Computed values

SOGGA11 gives AlFe2Ti [P4/mmm] a density of states within about 0.4 eV of the Fermi level of 1.064 states/eV per atom, a spin polarisation near the Fermi level of -28.67 % and a largest spin moment on one atom of 0.359 μB. LDA predicts that BiCd7Se8 [Cm] (near pair) has a computed widest gap near the Fermi level of 0.808 eV and a computed gap between filled and empty levels of 0.000 eV. rev-vdW-DF2 predicts that Pt2S3 [R-3m] has a density of states within about 0.4 eV of the Fermi level of 0.247 states/eV per atom. PET-OMat-S (machine-learned potential) predicts that substitutional Y on the Nb site (Y_Nb) in 1T-NbSe2 (substitution level 1/9) (remark: doubtful: it includes the strain energy of another functional's geometry) has a substitution energy of -1.20 eV. r2SCAN+SOC predicts that substitutional Ga on the Ge site (Ga_Ge) in Ge2Mg6Sr [P4/mmm] (substitution level 1/8) has a substitution energy of 0.24 eV. r2SCAN gives In6Ni3Pd (11-20) [P3m1] (8.8 Å thin film) a surface energy of 1.02 J/m². r2SCAN+SOC predicts that AgAu3Hf [Amm2] (remark: doubtful: it includes the strain energy of another functional's geometry) has an energy of mixing from HfAu4 and HfAg4 in the I4/mmm structure of -30.59 meV/atom. PET-OMAD-S (machine-learned potential) gives In2MgY3Zn3 [Amm2] a bulk modulus of 63 GPa. MS2 gives PbSnTe2 (11-20) [R3m] (6.6 Å thin film) an ionization potential of 4.53 eV. HSE06 gives neutral Se on the S site (Se_S) (site 1 of 4) in ordered CdS0.5Se0.5 [R3m] (48-atom host supercell) a mean outward shift of the defect site's first shell of neighbours of 0.085 Å and a largest shift of a host atom of 0.094 Å. r2SCAN gives orthorhombic Co2Si a density of states within about 0.4 eV of the Fermi level of 0.665 states/eV per atom, a spin polarisation near the Fermi level of -32.08 % and a largest spin moment on one atom of 1.076 μB. r2SCAN gives an atomically thin sheet of Mo2NbS2Se4 [Cm] (layer count 1) (remark: doubtful: it includes the strain energy of another functional's geometry) a formation energy of -0.88 eV per atom. HSE06 predicts that substitutional Hf on the Zr site (Hf_Zr) (8-fold site) in Ga3Zr5 [P6_3/mcm] (substitution level 1/20) has a substitution energy of 0.08 eV. r2SCAN gives a neutral native C interstitial (C_i) in CSc5Se4 [I4/m] (30-atom host supercell) a density of states within about 0.4 eV of the Fermi level of 0.403 states/eV per atom. r2SCAN predicts that inverse perovskite Ba3GeO (1 0 0) [Pnma] (11.3 Å thin film) has a mean distance to the nearest neighbour of 2.797 Å, a distance between the film's outermost nuclei of 10.37 Å and a shortest distance between two atoms of 2.520 Å. HSE06 gives AgHfScSe4 [Imma] a density of 6.108 g/cm³, a mean distance to the nearest neighbour of 2.633 Å, a lattice constant a of 7.868 Å, a lattice constant b of 7.966 Å, a lattice constant c of 11.23 Å and a mean distance from Ag to its 4 nearest neighbours of 2.618 Å. r2SCAN+SOC predicts that the (11-20) surface of HfCuZn [P-6m2] (8.6 Å film) has a work function of 4.51 eV. HSE06 predicts that ordered In0.5Ga0.5O (11-20) [R-3m] (7.5 Å thin film) has a work function of 3.97 eV. r2SCAN+SOC gives CTaTiZn [R3m] a density of states within about 0.2 eV of the Fermi level of 0.575 states/eV per atom and a mean Fermi velocity of 3.356 10⁵ m/s. Stillinger-Weber (force field) gives Hg3STe2 [Cmc2_1] a bulk modulus of 48 GPa. As measured, Bi2S3 (orthorhombic, Pnma) has a band gap of 1.3 eV. LDA predicts that Bi2S3 [P-1] has a computed widest gap near the Fermi level of 0.560 eV and a computed gap between filled and empty levels of 0.560 eV. rev-vdW-DF2 predicts that Hg13Bi2Se9Te6 [P1] (far pair) has a computed gap between filled and empty levels of 0.000 eV. LAK predicts that Ge2NbSb2Ta [P4mm] has a density of states within about 0.4 eV of the Fermi level of 0.230 states/eV per atom. PET-OMat-S+D3(BJ) (machine-learned potential) gives Cl6HoNa3 (0 1 0) [P2_1/c] (7.2 Å thin film) a surface energy of 0.36 J/m².